Computed values

L21 Co2MnSb, (110) facet
functional: r²SCAN
surface energy γ: 1.60 J/m^2

HfTiAl (P63/mmc), (11-20) surface
functional: PBEsol
surface energy γ: 1.94 J/m^2

AgZn2InSe4 (#121)
functional: strained cells' levels (r2SCAN, without spin-orbit coupling)
electron DP constant: 5.1 eV

Ba3Sr3As2N2 (#194)
functional: r2SCAN+rVV10
total magnetic moment per atom: 0.00 Bohr magnetons per atom

Zr2Be2Tl (#127), spin-orbit: if heavy
functional: the Boltzmann equation for a metal (r2SCAN, scaled by Ziman's formula, with PBEsol's spin-orbit correction)
electrical resistivity due to phonon scattering at 77 K in the Ziman approximation, using r2SCAN with any correction for spin-orbit interaction: 5.16 μΩ-cm

MgHgCd2Se4 (#121)
functional: r2SCAN+rVV10
lattice thermal conductivity along the a axis at room temperature from the Boltzmann transport equation with r2SCAN: 1.39 W m-1 K-1
κ_lat,b (300 K, BTE, r2SCAN): 1.39 W m-1 K-1
lattice contribution to the c-axis thermal conductivity at room temperature from Boltzmann transport theory at the r2SCAN level: 1.32 W m-1 K-1
phonon mean free path at 50% cumulative lattice thermal conductivity at room temperature (BTE, r2SCAN): 44.1 nm
isotopically pure average lattice thermal conductivity at room temperature (r2SCAN, BTE): 1.38 W m-1 K-1
four-phonon contribution to the total scattering rate of heat-carrying phonons at room temperature (BTE, r2SCAN): 37.6 %

KNdGeS4 (#4)
functional: DD-r2SCANH
remark: 4f levels left out
computed VBM–CBM gap: 4.07 eV

hexagonal CrSi2
functional: r²SCAN
computed VBM–CBM gap: 0.57 eV
lab value: band gap = 0.35 eV